{"compound": "Fe₁₃Ge₃", "space_group": "Pm3̄m, no. 221", "method": "r²SCAN", "calculated VBM–CBM gap [eV]": 0.0}
{"compound": "Ca2AuN", "space_group": "Cmcm", "method": "r²SCAN", "volume [A^3/atom]": 20, "expt.": "volume 19.89 Å³/atom (diffraction)"}
{"compound": "CdMg₂Te₃", "space_group": "Cc, no. 9", "method": "r2SCAN+rVV10", "magnetic moment per atom [Bohr magnetons per atom]": 0.0}
{"compound": "MoScSi", "space_group": "Pnma, no. 62", "system": "(210) slab", "method": "r²SCAN", "surface energy γ [J m-2]": 2.0}
{"compound": "Cd₄Ho", "space_group": "Imma, no. 74", "system": "(105) slab", "method": "r²SCAN", "vacuum work function [eV]": 3.9}
{"compound": "KC₆O₃NH₄", "space_group": "P2₁/c, no. 14", "method": "HSE06+D3", "calculated VBM–CBM gap [eV]": 2.6}
{"compound": "O'3-NaNiO₂", "space_group": "C2/m, no. 12", "method": "HSE06", "magnetic moment per atom [Bohr magnetons per atom]": 0.0}
{"compound": "B27 SiTi", "system": "(210) slab", "method": "r²SCAN", "vacuum work function [eV]": 4.4}
{"compound": "HKO₅Si₂", "space_group": "C2/m, no. 12", "method": "r²SCAN", "bulk modulus B0 [GPa]": 34}
{"compound": "Ca₃P₆Si₄", "space_group": "P2₁/m, no. 11", "method": "r²SCAN", "calculated VBM–CBM gap [eV]": 0.6}
{"compound": "ordered Mg₀.₇₅Hg₀.₂₅Te", "space_group": "I4̄2m, no. 121", "method": "r²SCAN", "enthalpy of formation [eV/atom]": -0.8}
{"compound": "C₁₂F₁₀Te", "space_group": "P2₁, no. 4", "system": "(111) slab", "method": "r2SCAN+D4", "surface energy γ [J m-2]": 0.1}
{"compound": "FeGaSn", "space_group": "Fddd, no. 70", "method": "r²SCAN", "enthalpy of formation [eV/atom]": 0.1}
{"compound": "NbNi₁₅Sb₄", "space_group": "P4/mmm, no. 123", "method": "r²SCAN", "volume [A^3/atom]": 12}
{"compound": "Hf₂N₂Ni", "space_group": "I4/mmm, no. 139", "method": "r²SCAN", "magnetic moment per atom [Bohr magnetons per atom]": 0.0}
{"compound": "AlCa₂CrO₅", "space_group": "Ima2, no. 46", "method": "r2SCAN+U", "magnetic moment per atom [Bohr magnetons per atom]": 0.0}